With DFT-PBEsol, we obtain for tetragonal Hf2ZrC3 (I4/mmm) a lowest q = 0 optical phonon frequency ν_opt (minus sign if imaginary) of 134.2 cm-1.
Calculations on rock-salt TiN (Fm-3m) (+0.5% uniaxial strain along [110]) with MEAM (force field) yield a lowest q = 0 optical phonon frequency ν_opt (minus sign if imaginary) of 539.3 cm-1.
Calculations on rhombohedral ScCl3 (R-3) with PBE+D3(BJ) yield a lowest q = 0 optical phonon frequency ν_opt (minus sign if imaginary) of 80.78 cm-1.
With PET-MAD-S 1.6 (machine-learned potential), we obtain for cubic Sc3InN4 (Pm-3m) a lowest q = 0 optical phonon frequency ν_opt (minus sign if imaginary) of 170.1 cm-1.
With GFN1-xTB (tight binding), we obtain for a free-standing 2D crystal of WMoS4 (+1% biaxial strain in its plane) a lowest q = 0 optical phonon frequency ν_opt (minus sign if imaginary) of 113.5 cm-1.
Calculations on orthorhombic Y2O3 (Pbcn) (on the lattice of In2O3) with DFT-PBE yield a lowest q = 0 optical phonon frequency ν_opt (minus sign if imaginary) of 86.28 cm-1, an orientationally averaged electronic relative permittivity ε_r,∞ of 4.354 and an isotropically averaged refractive index n(λ → ∞) of 2.087. Experimentally, unstrained Y2O3 (Ia-3) has an electronic permittivity of 3.72 (square of refractive index) and a refractive index of 1.92 (mean index).
Calculations on trigonal HfSi5C6 (P3m1) with GFN1-xTB (tight binding) yield a lowest q = 0 optical phonon frequency ν_opt (minus sign if imaginary) of 46.14 cm-1.
With r²SCAN+rVV10, we obtain for rhombohedral Sb2Te3 (R-3m) a lowest q = 0 optical phonon frequency ν_opt (minus sign if imaginary) of 47.73 cm-1.
Calculations on δ1-MoN with PET-OMat-S (machine-learned potential) yield a lowest q = 0 optical phonon frequency ν_opt (minus sign if imaginary) of 372.3 cm-1.
Calculations on TlGaSSe (P3m1) with MACE-MPA-0+D3(BJ) (machine-learned potential) yield a lowest q = 0 optical phonon frequency ν_opt (minus sign if imaginary) of 17.93 cm-1.
With SevenNet-0 (machine-learned potential), we obtain for tetragonal Pb2TiHfO6 (P4/mmm) a lowest q = 0 optical phonon frequency ν_opt (minus sign if imaginary) of -252.5 cm-1.
Calculations on tetragonal InAlSb2 (P-4m2) (-1.5% biaxial strain in the (001) plane) with DFT-PBE yield a lowest q = 0 optical phonon frequency ν_opt (minus sign if imaginary) of 39.02 cm-1.
Calculations on monoclinic Cu2GaAlO4 (P2/m) with SevenNet-l3i5+D3(BJ) (machine-learned potential) yield a lowest q = 0 optical phonon frequency ν_opt (minus sign if imaginary) of 20.86 cm-1.
Calculations on tetragonal HfZrN2 (P4/mmm) (at 9 GPa) with DFT-PBEsol yield a lowest q = 0 optical phonon frequency ν_opt (minus sign if imaginary) of 183.3 cm-1.
With PET-OMat-S (machine-learned potential), we obtain for 4H-Au (P63/mmc) a lowest q = 0 optical phonon frequency ν_opt (minus sign if imaginary) of 20.68 cm-1.
Calculations on Sn2SSe (P4/mmm) (+1.6% uniaxial strain along [100], other dimensions held) with DFT-PBE yield a lowest q = 0 optical phonon frequency ν_opt (minus sign if imaginary) of -102.4 cm-1.
With MEAM (force field), we obtain for hexagonal TiAl (P-6m2) (+2% biaxial strain in the (0001) plane) a lowest q = 0 optical phonon frequency ν_opt (minus sign if imaginary) of 238.2 cm-1.
With DFT-PBEsol, we obtain for trigonal LaAl2Ge2 (P-3m1) (-0.75% biaxial strain in the (0001) plane) a lowest q = 0 optical phonon frequency ν_opt (minus sign if imaginary) of 101.0 cm-1.
With MACE-MPA-0 (machine-learned potential), we obtain for 2H-GaAs (+3.6% uniaxial strain along [0001], other dimensions held) a lowest q = 0 optical phonon frequency ν_opt (minus sign if imaginary) of 59.99 cm-1.
With PET-MAD-S 1.6 (machine-learned potential), we obtain for tetragonal Hg6STe5 (P-4m2) a lowest q = 0 optical phonon frequency ν_opt (minus sign if imaginary) of 17.85 cm-1.
Calculations on Ag2Bi2SO3 (Imm2) with MACE-MPA-0+D3(BJ) (machine-learned potential) yield a lowest q = 0 optical phonon frequency ν_opt (minus sign if imaginary) of -236.3 cm-1.
Calculations on cubic SrBaNb2O6 (Fm-3m) with MACE-MPA-0 (machine-learned potential) yield a lowest q = 0 optical phonon frequency ν_opt (minus sign if imaginary) of -51.08 cm-1.
Calculations on C11b NbSi2 with PET-OMat-S (machine-learned potential) yield a lowest q = 0 optical phonon frequency ν_opt (minus sign if imaginary) of 239.2 cm-1.
Calculations on tetragonal RhNiAl2 (P4/mmm) (+2.4% uniaxial strain along [001], other dimensions held) with MACE-MPA-0 (machine-learned potential) yield a lowest q = 0 optical phonon frequency ν_opt (minus sign if imaginary) of 117.4 cm-1.
With GFN1-xTB (tight binding), we obtain for hexagonal BN (P-6m2) (+1.5% shear strain between [1-100] and [0001]) (remark: doubtful: differences from other cells or methods may come from unequal k-meshes, smearings or other settings) a lowest q = 0 optical phonon frequency ν_opt (minus sign if imaginary) of 11.73 cm-1.
With GFN1-xTB (tight binding), we obtain for a free-standing 2D crystal of NbSe2 a lowest q = 0 optical phonon frequency ν_opt (minus sign if imaginary) of 112.5 cm-1.
Calculations on KLaZr2O6 (I-42m) with SevenNet-l3i5 (machine-learned potential) yield a lowest q = 0 optical phonon frequency ν_opt (minus sign if imaginary) of -104.0 cm-1.
With EAM (force field), we obtain for tetragonal Pt2Cu3 (I4/mmm) a lowest q = 0 optical phonon frequency ν_opt (minus sign if imaginary) of 82.28 cm-1.
With DFT-PBEsol, we obtain for cubic RbZnF3 (-1% biaxial strain in the (110) plane) a lowest q = 0 optical phonon frequency ν_opt (minus sign if imaginary) of 114.9 cm-1, an orientationally averaged electronic relative permittivity ε_r,∞ of 2.556 and an isotropically averaged refractive index n(λ → ∞) of 1.599. When unstrained RbZnF3 (Pm-3m) is measured, the refractive index is 1.508 (powder, at 589 nm, grain immersion).
With Stillinger-Weber (force field), we obtain for a free-standing 2D crystal of MoS2 (+0.5% uniaxial strain along a shortest lattice vector) a lowest q = 0 optical phonon frequency ν_opt (minus sign if imaginary) of 269.1 cm-1.
Calculations on orthorhombic CuGaSeTe (I212121) (+3% biaxial strain in the (001) plane, other dimensions held) with DFT (LDA) yield a lowest q = 0 optical phonon frequency ν_opt (minus sign if imaginary) of 64.07 cm-1.
With PET-OMat-S (machine-learned potential), we obtain for CoAgAl2 (P4/mmm) a lowest q = 0 optical phonon frequency ν_opt (minus sign if imaginary) of 81.38 cm-1.